{"formula": "HfSnSi2O8", "sg": "I-4m2", "xc": "MACE-MPA-0 (machine-learned potential)", "G_Hill [GPa]": 90.91, "VRH Young's modulus [GPa]": 237.6, "single-crystal elastic constant C11 [GPa]": 361.5, "single-crystal elastic constant C12 [GPa]": 69.30, "single-crystal elastic constant C13 [GPa]": 143.5, "single-crystal elastic constant C33 [GPa]": 444.5}
{"formula": "Ga3As2Sb", "sg": "Pm", "xc": "DFT-PBE", "remark": "doubtful", "G_Hill [GPa]": 34.39, "VRH Young's modulus [GPa]": 85.09, "ν_VRH": 0.237, "empirically predicted hardness HV [GPa]": 5.193, "longitudinal acoustic velocity (polycrystalline average) [km s⁻¹]": 4.395, "transverse acoustic velocity vT in polycrystalline form [km s⁻¹]": 2.580}
{"formula": "hexagonal MoSSe", "sg": "P-6m2", "xc": "r2SCAN+D3(BJ)-ATM", "G_Hill [GPa]": 35.76, "VRH Young's modulus [GPa]": 87.07, "single-crystal elastic constant C11 [GPa]": 206.6, "single-crystal elastic constant C12 [GPa]": 51.96, "single-crystal elastic constant C13 [GPa]": 9.60}
{"formula": "RuPb2TaO6", "sg": "Fm-3m", "xc": "SevenNet-l3i5 (machine-learned potential)", "G_Hill [GPa]": 70.33, "VRH Young's modulus [GPa]": 186.3, "single-crystal elastic constant C11 [GPa]": 323.2, "single-crystal elastic constant C12 [GPa]": 104.3, "single-crystal elastic constant C44 [GPa]": 51.91, "ν_VRH": 0.325}
{"formula": "hexagonal MgKAs", "sg": "P63mc", "xc": "DFT-PBEsol", "G_Hill [GPa]": 9.38, "VRH Young's modulus [GPa]": 24.97, "single-crystal elastic constant C11 [GPa]": 64.59, "single-crystal elastic constant C12 [GPa]": 26.75, "single-crystal elastic constant C13 [GPa]": 4.63}
{"formula": "stishovite (silicon dioxide)", "sg": "P42/mnm", "observed": "shear modulus = 220 GPa (ultrasonic sound velocities), Young's modulus = 536.16 GPa (stishovite, 298 K, isotropic aggregate average from single-crystal elastic constants), C11 = 453 GPa (stishovite (rutile structure), 298 K), C12 = 207 GPa (stishovite, Brillouin scattering), C13 = 203 GPa (stishovite (rutile structure), 298 K)", "xc": "DFT-PBE", "G_Hill [GPa]": 201.7, "VRH Young's modulus [GPa]": 484.4, "single-crystal elastic constant C11 [GPa]": 391.6, "single-crystal elastic constant C12 [GPa]": 164.2, "single-crystal elastic constant C13 [GPa]": 176.4}
{"formula": "hexagonal Mo5W3N8", "sg": "P-6m2", "xc": "PET-OMAD-S (machine-learned potential)", "G_Hill [GPa]": 182.3, "VRH Young's modulus [GPa]": 466.6, "single-crystal elastic constant C11 [GPa]": 545.2, "single-crystal elastic constant C12 [GPa]": 236.5, "single-crystal elastic constant C13 [GPa]": 242.1, "single-crystal elastic constant C33 [GPa]": 664.2}
{"formula": "orthorhombic Al7Pt", "sg": "Pmmm", "xc": "MACE-MPA-0 (machine-learned potential)", "G_Hill [GPa]": 27.64, "VRH Young's modulus [GPa]": 76.10}
{"formula": "gallium(III) phosphide (GaP)", "observed": "shear modulus = 55.3 GPa (isotropic average of measured elastic constants), Young's modulus = 140 GPa, C11 = 141.2 GPa (cubic ZnS structure), C12 = 62.1 GPa (298 K), C44 = 70.3 GPa (298 K)", "xc": "DFT (LDA)", "G_Hill [GPa]": 56.39, "VRH Young's modulus [GPa]": 139.9, "single-crystal elastic constant C11 [GPa]": 142.8, "single-crystal elastic constant C12 [GPa]": 63.49, "single-crystal elastic constant C44 [GPa]": 71.38}
{"formula": "orthorhombic La2Cl3I3", "sg": "Amm2", "xc": "MACE-MPA-0+D3(BJ) (machine-learned potential)", "G_Hill [GPa]": 14.56, "VRH Young's modulus [GPa]": 36.49}
{"formula": "TiMoN2", "sg": "P-6", "xc": "PET-OMat-S (machine-learned potential)", "G_Hill [GPa]": 132.1, "VRH Young's modulus [GPa]": 340.2, "single-crystal elastic constant C11 [GPa]": 432.5, "single-crystal elastic constant C12 [GPa]": 211.9, "single-crystal elastic constant C13 [GPa]": 141.1, "single-crystal elastic constant C33 [GPa]": 549.0}
{"formula": "monoclinic GaAlScN3", "sg": "C2/c", "xc": "PET-MAD-S 1.6 (machine-learned potential)", "G_Hill [GPa]": 157.0, "VRH Young's modulus [GPa]": 383.5}
{"formula": "hexagonal Ta3C2Si", "sg": "P63/mmc", "xc": "PET-OMAD-S (machine-learned potential)", "G_Hill [GPa]": 108.9, "VRH Young's modulus [GPa]": 283.2, "single-crystal elastic constant C11 [GPa]": 335.1, "single-crystal elastic constant C12 [GPa]": 144.9, "single-crystal elastic constant C13 [GPa]": 213.6, "single-crystal elastic constant C33 [GPa]": 329.2}
{"formula": "rhombohedral Al3InZn2O8", "sg": "R-3m", "xc": "MACE-MPA-0 (machine-learned potential)", "G_Hill [GPa]": 83.08, "VRH Young's modulus [GPa]": 214.6, "single-crystal elastic constant C11 [GPa]": 291.1, "single-crystal elastic constant C12 [GPa]": 113.7, "single-crystal elastic constant C13 [GPa]": 97.65, "single-crystal elastic constant C33 [GPa]": 345.1}
{"formula": "cubic rubidium germanium bromide", "sg": "Pm-3m", "xc": "DFT-PBE", "G_Hill [GPa]": 11.94, "VRH Young's modulus [GPa]": 30.55, "single-crystal elastic constant C11 [GPa]": 49.46, "single-crystal elastic constant C12 [GPa]": 9.87, "single-crystal elastic constant C44 [GPa]": 8.40}
{"formula": "K2BrI", "sg": "P4/mmm", "xc": "PET-OMAD-S (machine-learned potential)", "G_Hill [GPa]": 6.47, "VRH Young's modulus [GPa]": 16.64, "single-crystal elastic constant C11 [GPa]": 21.21, "single-crystal elastic constant C12 [GPa]": 13.43, "single-crystal elastic constant C13 [GPa]": 4.14, "single-crystal elastic constant C33 [GPa]": 30.82}
{"formula": "cubic perovskite GeTiO3", "xc": "DFT-PBEsol", "G_Hill [GPa]": 88.92, "VRH Young's modulus [GPa]": 231.8, "single-crystal elastic constant C11 [GPa]": 343.6, "single-crystal elastic constant C12 [GPa]": 123.3, "single-crystal elastic constant C44 [GPa]": 77.05}
{"formula": "rhombohedral Ga2TeSe", "sg": "R3m", "xc": "DFT (LDA)", "G_Hill [GPa]": 17.78, "VRH Young's modulus [GPa]": 44.59, "single-crystal elastic constant C11 [GPa]": 89.40, "single-crystal elastic constant C12 [GPa]": 22.64, "single-crystal elastic constant C13 [GPa]": 13.30}
{"formula": "monoclinic Ta2YLuO8", "sg": "C2", "case": "constrained to the LaYTa2O8 lattice", "xc": "SevenNet-l3i5 (machine-learned potential)", "G_Hill [GPa]": 38.22, "VRH Young's modulus [GPa]": 101.7, "ν_VRH": 0.330, "longitudinal acoustic velocity (polycrystalline average) [km s⁻¹]": 4.395, "transverse acoustic velocity vT in polycrystalline form [km s⁻¹]": 2.212, "Debye temperature from elastic constants [K]": 311.3}
{"formula": "α-vanadia", "xc": "PET-OMAD-S+D3(BJ) (machine-learned potential)", "G_Hill [GPa]": 38.09, "VRH Young's modulus [GPa]": 98.80}
{"formula": "tetragonal Nb2S5", "sg": "I4/mmm", "xc": "SevenNet-l3i5 (machine-learned potential)", "G_Hill [GPa]": 8.65, "VRH Young's modulus [GPa]": 24.59, "single-crystal elastic constant C11 [GPa]": 61.02, "single-crystal elastic constant C12 [GPa]": 59.15, "single-crystal elastic constant C13 [GPa]": 39.63, "single-crystal elastic constant C33 [GPa]": 74.74}
{"formula": "monoclinic Al2In2ScN5", "sg": "C2/m", "xc": "PET-OMat-S (machine-learned potential)", "G_Hill [GPa]": 115.2, "VRH Young's modulus [GPa]": 287.7, "ν_VRH": 0.249, "longitudinal acoustic velocity (polycrystalline average) [km s⁻¹]": 7.555, "transverse acoustic velocity vT in polycrystalline form [km s⁻¹]": 4.366, "Debye temperature from elastic constants [K]": 649.7}
{"formula": "trigonal Ga3P2Sb", "sg": "P3m1", "xc": "SevenNet-0 (machine-learned potential)", "G_Hill [GPa]": 22.24, "VRH Young's modulus [GPa]": 59.20, "single-crystal elastic constant C11 [GPa]": 88.75, "single-crystal elastic constant C12 [GPa]": 42.26, "single-crystal elastic constant C13 [GPa]": 39.47, "single-crystal elastic constant C33 [GPa]": 105.3}
{"formula": "Zn4TeSe2S", "sg": "P-42m", "xc": "Stillinger-Weber (force field)", "G_Hill [GPa]": 33.17, "VRH Young's modulus [GPa]": 86.84, "single-crystal elastic constant C11 [GPa]": 108.3, "single-crystal elastic constant C12 [GPa]": 56.08, "single-crystal elastic constant C13 [GPa]": 59.91, "single-crystal elastic constant C33 [GPa]": 113.5}